Calculated properties

Compound	Symmetry	System	expt.	Theory	Volume per atom [Å3/atom]
MnFe7	No. 10	(001)-plane biaxial strain: +2%	-	GGA-PBE	12
SiO2	No. 46	under uniaxial strain of -2% in the [100] direction	unstrained SiO2 (P3121): volume 12.58 Å³/atom (diffraction)	non-SCC DFTB (tight binding)	17
Sc4InN5	No. 71	(010)-plane biaxial strain: +0.8%	-	PET-OMat-S (machine-learned potential)	12
Li2NbOsO6	No. 148	-	-	GGA-PBEsol	10